First-principles data

DSH predicts that Rb$_3$RhH$_6$ [#225] (at 6 GPa) has a calculated minimum direct band gap of 6.374 eV. HSE06 hybrid DFT gives HfTiZr$_4$Si$_4$ [#83] an average volume per atom of 18.0 Å³/atom. MACE-MPA-0 (machine-learned potential) predicts that Mg$_2$HgZn$_2$Te$_5$ [#160] has an elastic constant C$_{44}$ of 12.65 GPa, an isotropic Poisson ratio (VRH) of 0.321, an aggregate compressional wave velocity V$_P$ of 3.352 km/s, a S-wave velocity of the polycrystalline material of 1.721 km/s and an elastic Debye temperature θ$_D$ of 178.7 K. DFT (PBEsol) gives hafnium orthosilicate (HfSiO$_4$) [#115] a m$_e$* of 0.33 m0. DFT (PBEsol) gives MnAg$_{10}$ [#12] an enthalpy of formation of 0.07 eV per atom. HSE12s gives In$_4$AsPSb$_2$ [#82] ([001]–[110] shear strain: +0.75%) a calculated electronic band gap of 0.53 eV. r2SCAN+rVV10 gives Ta$_5$VPtSb [#25] an average volume per atom of 17.2 Å³/atom. Measurements on CdSe (F-43m) find an electron mass of 0.119 m_e (film, doped, 10.5 nm, 4.2 K, cyclotron resonance). AM05 gives zinc-blende CdSe [F-43m] (+2.4% biaxial strain in the (110) plane, other dimensions held) a m$_e$* of 0.05 m0. rev-vdW-DF2 predicts that WSSe [#187] ((0001) biaxial strain, ε = -1%) (remark: doubtful) has a hole effective mass m$_h$* harmonically averaged over directions of 0.824 m0. DFT-LDA gives CuAl6Sb2 [P-62m] (remark: doubtful: it includes the strain energy of another functional's geometry) an enthalpy of formation of 0.08 eV per atom. DFT (PBEsol) predicts that Ag2Te2O7 [Imma] (-1.5% biaxial strain in the (001) plane) has a calculated electronic band gap of 0.00 eV. G0W0+BSE gives β-acetonitrile (methyl cyanide) [#36] (at 2 GPa) a lowest direct exciton binding energy of 3.180 eV, a lowest optically allowed excitonic transition energy of 7.747 eV and a real part of the complex refractive index at 589 nm with excitonic effects of 1.585. DFT (PBEsol) gives Cu$_2$MgSnS$_3$Se [#9] an average volume per atom of 19.9 Å³/atom. HSE06 hybrid DFT gives Mn$_2$Al$_3$Ga$_3$ [#21] ((001) biaxial strain, ε = -2.4%) a net spin moment of 0.87 μB/atom. r2SCAN meta-GGA predicts that Ni$_3$Mn$_3$Ga$_2$ [#47] (remark: not the ground state; doubtful) has an enthalpy of formation of -0.29 eV per atom. DFT (PBEsol) gives YScAl$_4$N$_6$ [#6] a unit cell dimension a of 5.260 Å, a b of 3.046 Å, a lattice constant c of 7.445 Å, a crystallographic density D$_x$ of 4.535 g/cm3, a mean NN distance of 2.091 Å and a ∠(a, c) of the conventional cell of 90.16 °. Experiment gives N2 (Pa-3) an optical gap of 8.5 eV (film, 6 K, VUV absorption). HSE06+D3(BJ) gives N [P42/mnm] a calculated electronic band gap of 8.90 eV. r2SCAN meta-GGA gives ZrIrSi [P-62m] an enthalpy of formation of -1.18 eV per atom. DFT-LDA predicts that InB$_3$N$_4$ [#44] (lattice fixed to that of GaB$_3$N$_4$) has a calculated electronic band gap of 0.00 eV. mBEEF predicts that KScS$_2$ [#5] (remark: doubtful) has a m$_e$* of 3.35 m0. r2SCAN meta-GGA predicts that BaHSeI [#186] has an average volume per atom of 35.9 Å³/atom. r2SCAN meta-GGA gives Mo$_2$Ir$_3$Zn [#123] an average volume per atom of 14.4 Å³/atom. r2SCAN meta-GGA gives Ti$_6$C$_5$S [#12] a crystallographic density D$_x$ of 4.782 g/cm3, a mean NN distance of 2.127 Å, a unit cell dimension a of 5.457 Å, a b of 9.435 Å, a lattice constant c of 5.436 Å and a ∠(a, c) of the conventional cell of 109.7 °. HSE06 hybrid DFT predicts that Zr$_4$C$_2$NO [#2] (remark: doubtful: it includes the strain energy of another functional's geometry) has an energy relative to the ordered Cmmm structure of -11.11 meV/atom. Experiment gives C28H14O6 (P21/c) at ambient pressure a volume of 10.24 Å³/atom (diffraction). rVV10 predicts that C28H14O6 [P21/c] (at 8 GPa) (remark: doubtful: the cell isn't fully relaxed) has an average volume per atom of 7.7 Å³/atom. r2SCAN+rVV10 gives C15Bi2O15W3 [P-1] (at 1 GPa) a wavenumber of the lowest-lying optical phonon at the Brillouin zone centre (negative if imaginary) of 18.28 cm⁻¹. r2SCAN+rVV10 predicts that Co$_2$Ag$_3$Al$_3$ [#123] (at 7.5 GPa) (remark: doubtful) has an average volume per atom of 13.5 Å³/atom. In experiments on Ga2O3 (C2/m), the formation enthalpy is -1089 kJ/mol (298.15 K). MACE-MPA-0 (machine-learned potential) gives β-Ga2O3 [C2/m] an enthalpy of formation of -2.02 eV per atom. HSE06 hybrid DFT gives Au$_3$Sc$_3$S$_3$Te$_2$Se [#8] an average volume per atom of 23.8 Å³/atom. PET-OMat-S (machine-learned potential) predicts that LiCa2AgCl6 [R3] (at 1.5 GPa) has an average volume per atom of 24.1 Å³/atom. rSCAN predicts that B1 yttrium monosulfide has an electronic DOS in a window of about ±0.2 eV centered on the Fermi energy of 0.439 states/eV per atom and an average Fermi velocity of 8.996 10⁵ m/s. r2SCAN+rVV10 gives Ba$_2$CoO$_2$Cl$_2$ [#139] (lattice fixed to that of Sr$_2$CoO$_2$Cl$_2$) an electronic DOS in a window of about ±0.2 eV centered on the Fermi energy of 0.087 states/eV per atom, a spin polarisation near the Fermi level of -32.37 % and a largest single-site spin moment (m$_{max}$) of 2.459 μB.